Computed values

Task: estimate the HSEsol result for a (110) film of LaY$_{4}$Au$_{5}$ (thickness of about 10 Å, with substitution of the outermost Au by Cu).
Answer: theoretical band gap 0.00 eV

Task: estimate the SCAN0 result for Ga$_{6}$AlInAs$_{6}$Sb$_{2}$ [Pm].
Answer: theoretical band gap 1.23 eV

Q: What does HSE06 give for MgLaAgSi$_{2}$ (100) [I$\bar{4}$m2] (8.5 Å thick film)?
A: The theoretical band gap is 0.00 eV.

Q: What does r2SCAN give for the (100) surface of CsCaMnCl6 [C2] (10.4 Å film)?
A: The theoretical band gap is 0.73 eV.

Task: estimate the HSE06 result for MgAcReO$_{6}$ (11$\bar{2}$0) [P312] (5.2 Å thick film).
Answer: theoretical band gap 2.85 eV

Task: estimate the PBEsol result for YAu$_{4}$Zn$_{3}$ (10$\bar{1}$0) [R$\bar{3}$m] (6.4 Å thick film).
Answer: theoretical band gap 0.00 eV

Task: estimate the HSE06 result for MgTi$_{4}$N$_{5}$ (010) [Immm] (8.4 Å thick film).
Answer: theoretical band gap 0.00 eV

Task: estimate the DD-r2SCANH result for Ca$_{8}$SnPbO$_{10}$ [P4].
Answer: theoretical band gap 3.79 eV

Q: What does AM05 give for Pd$_{4}$AgO$_{8}$ (110) [C2/m] (5.2 Å thick film)?
A: The theoretical band gap is 0.00 eV.

Task: estimate the HSE06+D3 result for a sheet of SiSSe [P2$_{1}$/c] (N = 3 layers) (remark: doubtful: the cell may not be fully relaxed).
Answer: theoretical band gap 3.91 eV

Q: What does HSE06+D3 give for ZrSHBr [R3m]?
A: The theoretical band gap is 2.89 eV.

Q: What does HSE06 give for NbW$_{2}$Mo$_{3}$ (010) [Cmmm] (4.7 Å thick film)?
A: The theoretical band gap is 0.00 eV.

Task: estimate the HSE06 result for a (110) film of Ru2CoCuAl4 (about 8 Å thick, with Ni for the outermost Al).
Answer: theoretical band gap 0.00 eV

Task: estimate the HSEsol result for NbTi$_{2}$C$_{3}$ (11$\bar{2}$0) [P$\bar{3}$m1] (9.2 Å thick film).
Answer: theoretical band gap 0.00 eV

Q: What does HSE06 give for the (110) surface of NbRh2Al3 [P4/mmm] (8.3 Å film)?
A: The theoretical band gap is 0.00 eV.

Task: estimate the PBEsol result for tetragonal yttrium niobate (001) (10.9 Å thick film).
Answer: theoretical band gap 3.68 eV
As measured, bulk YNbO4 (C2/c) has a band gap of 4.1 eV (powder, absorption edge and luminescence excitation).

Task: estimate the r2SCAN+rVV10 result for FeCoNi$_{3}$ (110) [I4mm] (3.5 Å thick film).
Answer: theoretical band gap 0.00 eV

Task: estimate the HSE06 result for Mg$_{2}$SnSiP$_{4}$ (100) [I$\bar{4}$] (8.7 Å thick film).
Answer: theoretical band gap 1.61 eV

Q: What does HSE06 give for Sc$_{5}$CN$_{4}$ (001) [I4/m] (9.0 Å thick film)?
A: The theoretical band gap is 0.00 eV.

Q: What does r2SCAN50 give for BeHg$_{3}$S$_{4}$ [Amm2]?
A: The theoretical band gap is 3.65 eV.

Q: What does HSE06 give for the (010) surface of SrN6 [Fddd] (14.4 Å film)?
A: The theoretical band gap is 4.72 eV.

Task: estimate the HSE06 result for Fe$_{2}$Co$_{5}$Ge (100) [Pbam] (4.9 Å thick film).
Answer: theoretical band gap 0.00 eV

Task: estimate the HISS result for RuRh$_{2}$ (001) [I4/mmm] (11.3 Å thick film).
Answer: theoretical band gap 0.00 eV

Task: estimate the HSE06 result for HfCuZn [P$\bar{6}$m2].
Answer: theoretical band gap 0.00 eV

Task: estimate the BEEF-vdW result for ordered ZnS$_{0.8}$Se$_{0.2}$ [I$\bar{4}$].
Answer: theoretical band gap 1.99 eV

Q: What does HSE06 give for La$_{3}$FeC$_{3}$ [Cmcm]?
A: The theoretical band gap is 0.00 eV.

Q: What does HSE06 give for ScHfGe$_{4}$ (010) [Amm2] (5.7 Å thick film)?
A: The theoretical band gap is 0.00 eV.

Task: estimate the HSE06+D3 result for a sheet of B$_{2}$S$_{2}$O$_{9}$ [C2] (1 layer thick).
Answer: theoretical band gap 9.48 eV

Q: What does MS1 give for Cs$_{2}$MgBr$_{4}$ [I4/mmm]?
A: The theoretical band gap is 4.51 eV.

Q: What does r2SCAN give for BaPd$_{2}$SnSb (100) [P4/nmm] (9.3 Å thick film)?
A: The theoretical band gap is 0.00 eV.

Task: estimate the MS2 result for ordered Cs$_{0.25}$K$_{0.75}$Au [Im$\bar{3}$m].
Answer: theoretical band gap 0.00 eV

Q: What does r2SCAN+D3(BJ) give for a sheet of TeAsI [P2$_{1}$/m] (N = 3 layers)?
A: The theoretical band gap is 1.12 eV.